| Compound | Space group | Case | Method | Calculated smallest direct gap [eV] | lab value |
|---|---|---|---|---|---|
| zinc-blende SiGe | F-43m | +1.6% biaxial strain in the (110) plane, other dimensions held | PBE0@PBE | 2.690 | - |
| strontium hydride chloride (SrHCl) | P6$_3$/mmc, No. 194 | - | PBEsol | 3.427 | - |
| ordered Hf$_{0.5}$Ti$_{0.5}$S$_3$ | - | ultrathin sheet, +1% biaxial strain in its plane | PBE | 0.627 | - |
| platinum disulphide (PtS$_2$) | - | ultrathin sheet | PBEsol | 1.913 | - |
| SnWO$_5$ | Pmn2$_1$, No. 31 | at 3 GPa | PBE | 1.261 | - |
| ordered In0.5Ga0.5AlO3 | R3 | +3% uniaxial strain along [11-20] | HSE06@PBE | 4.615 | - |
| BaSr2Sn3O9 | P4/mmm | -1.6% biaxial strain in the (001) plane | PBEsol | 2.163 | - |
| lead metastannate (PbSnO$_3$) | P4mm, No. 99 | - | HSEsol | 3.865 | PbSnO3 (Fd-3m): band gap 2.8 eV (powder, UV-vis diffuse reflectance) |
| zinc-blende CdS | F-43m | -1.5% biaxial strain in the (001) plane | HSE06 | 1.819 | unstrained CdS (cubic, F-43m): band gap 2.5 eV (direct) |
| Ba$_2$ZrTiO$_6$ | P4/mmm, No. 123 | - | HSEsol | 3.830 | - |
| Al$_3$P$_2$As | P3m1, No. 156 | +0.75% uniaxial strain along [0001] | MS2 | 2.857 | - |
| Sc2Se2Te | R3m | - | SCAN | 1.264 | - |